Calculated properties

- MgCd2Zn3O6 (C2, #5): SevenNet-0 (machine-learned potential) mean atomic volume 14 Å³/atom
- MgSb2O6(1 0 0) (P4_2/mnm, #136), 9.4 Å slab: r²SCAN γ_surf 1.5 J/m²
- face-centered cubic Co(1 1 0), 6.2 Å slab: LDA density of states N(E) averaged over approximately EF ± 0.2 eV 1.191 states/eV per atom, near-EF spin polarization -70.03 %, largest single-site spin moment (m_max) 1.780 Bohr magnetons
- MgZnSe2(11-20) (P3m1, #156), 6.2 Å slab: PET-OMAD-S (machine-learned potential) γ_surf 0.4 J/m²
- Pt2Mo-type VNi2(0 1 0) (Immm, #71), 5.3 Å slab: GGA-PBE net magnetic moment μ 0.3 μB per atom
- BaSrZrTiO6 (F-43m, #216): r²SCAN θD from the mean sound velocity 596.4 K
- omega-Ti(0001), 4.7 Å slab: GGA-PBE electron work function 4.0 eV; vs lab value: Ti (P63/mmc): work function 4.6 eV ((0001) face)
- GaAl2As3(11-20) (P3m1, #156), 6.0 Å slab: r2SCAN+D4 ionisation energy 5.5 eV
- Pd4Se(0 0 1) (P-42_1c, #114), 5.6 Å slab: GGA-PBEsol density of states N(E) averaged over approximately EF ± 0.2 eV 0.816 states/eV per atom
- PtNi3Si4 (Pm, #6), point defect Si_Ni (q = 0) (site 2 of 3), periodic cell with 32 atoms: GGA-PBEsol mean radial shift ⟨Δr⟩ of the defect's first neighbours (negative if inward) 0.055 Å, maximum host-atom displacement 0.156 Å
- WSiC2 (P3m1, #156), point defect Si_C (q = 0) (next to 4 Si), periodic cell with 32 atoms: revTPSS density of states N(E) averaged over approximately EF ± 0.4 eV 0.311 states/eV per atom
- Ag8SO3 (F-43m): GGA-PBE mean atomic volume 21 Å³/atom
- Nb5Se2S2 (C2/m, #12): WC density of states N(E) averaged over approximately EF ± 0.2 eV 0.525 states/eV per atom
- ilmenite-type LiNbO3(0001) (R-3, #148), 14.2 Å slab: GGA-PBEsol ionisation energy 6.7 eV
- NbP2 (C2/m, #12): GGA-PBEsol lattice parameter a 8.819 Å, cell length b 3.242 Å, unit-cell edge length c 7.488 Å
- InAlPAs(11-20) (R3m, #160), 10.2 Å slab: LDA calculated minimum direct energy gap 1.170 eV
- Sc4AlGaN6 (Cm): GW (G₀W₀@PBE) calculated band gap Eg 2.1 eV
- M'-YTaO4 (P2/c), (010) surface, 11.1 Å film: GGA-PBEsol (remark: doubtful: it includes the strain energy of another functional's geometry) γ_surf 0.8 J/m²
- InAlO3(0 0 1) (C2/m, #12), 11.7 Å slab: MACE-MPA-0 (machine-learned potential) γ_surf 1.4 J/m²
- AgCuSn(1 0 0) (I4/mmm, #139), 4.1 Å slab: LDA density of states N(E) averaged over approximately EF ± 0.2 eV 0.514 states/eV per atom
- TaMoCN(11-20) (P-6m2, #187), 7.3 Å slab: PET-MAD-S 1.6 (machine-learned potential) γ_surf 2.8 J/m²
- In5GaN6 (P31m, #157): optB88-vdW calculated band gap Eg 0.0 eV
- FeCo2Si(1 1 0) (Fm-3m, #225), 7.8 Å slab: CHGNet 0.3.0 (machine-learned potential) γ_surf 1.0 J/m²
- layered LiCoO2 (R-3m), (11-20) surface, 5.6 Å film: GGA-PBEsol electron work function 4.4 eV; vs lab value: LiCoO2 (R-3m): work function 4.36 eV (p-type)